DFT results

According to r2SCAN, C3NTi4 (Pm-3m) (remark: doubtful: it includes the strain energy of another functional's geometry) has an energy of formation of -1.29 eV per atom.
According to LDA, Ge4OS3 (Pm) (-2.4% uniaxial strain along [010]) has an energy relative to the unstrained cell of 2.984 meV/atom and a uniaxial stress, positive in tension of -2.212 GPa.
According to PBEsol, PbSi6Sn (R3m) has a bulk modulus of 71 GPa.
According to PBE, RuAl2 (I4/mmm) (at 12 GPa) (remark: without LO-TO splitting) has a top optical phonon of 471 cm⁻¹.
According to PBE, WC-type molybdenum phosphide (P = 10 GPa) has a density of states within about 0.2 eV of the Fermi level of 0.371 states/eV per atom and a mean Fermi velocity of 6.448 10⁵ m/s.
At the GLLB-SC level, BiKLi6O6 (R-3m) (+1% uniaxial strain parallel to [1-100]) (remark: doubtful) shows a hole mass (harmonic mean over directions) of 1.823 m_e.
At the GW (G0W0@PBE) level, cubic BaZrO3 (Pm-3m) (+1% uniaxial strain along [111]) shows a theoretical band gap of 4.44 eV. In the lab, unstrained BaZrO3 (perovskite, Pm-3m) shows a band gap of 5.0 eV (powder, optical spectroscopy).
According to PBE, orthorhombic BaI2 (Pnma) (+2.25% uniaxial strain along [100]) has an energy relative to the unstrained cell of 1.323 meV/atom and a uniaxial stress, positive in tension of 0.428 GPa.
According to PBEsol, corundum-type indium sulfide ((11-20) biaxial strain, ε∥ = +3%, ε⊥ = 0) (remark: doubtful: the gap is so narrow that the bands may be crossed or inverted) has a theoretical smallest direct gap of 0.260 eV. Experiment gives unstrained In2S3 (β, I41/amd) a smallest direct gap of 2.03 eV (300 K, optical).
According to r2SCAN, In3P2As (I-4m2) (+0.8% biaxial strain in the (100) plane) has a theoretical band gap of 0.56 eV.
At the r2SCAN level, ScInSiGeO7 (C2) (C2 order with 0% unlike pairs) shows a volume of 12.3 Å³ per atom.
According to PBE, N3NbTaZr (C2) has a lattice constant a of 5.463 Å, a lattice constant b of 9.561 Å, a lattice constant c of 3.152 Å, a density of 10.04 g/cm³ and a mean distance to the nearest neighbour of 2.213 Å.
At the PBE level, NbWCN (Pmm2) (+0.75% shear strain between [001] and [010]) shows a density of states within about 0.2 eV of the Fermi level of 0.117 states/eV per atom, an energy relative to the unstrained cell of 0.413 meV/atom and a shear stress of 1.588 GPa.
At the GFN1-xTB (tight binding) level, Ru11Rh (Amm2) (+1.2% biaxial strain in the (010) plane) shows a volume of 14.3 Å³ per atom.
According to PBEsol, magnesium plumbide (Mg2Pb) (Fm-3m) (P = 8 GPa) has a theoretical band gap of 0.00 eV.
According to MACE-MPA-0 (machine-learned potential), Fe2Pd (C2/c) has an energy of formation of 0.04 eV per atom.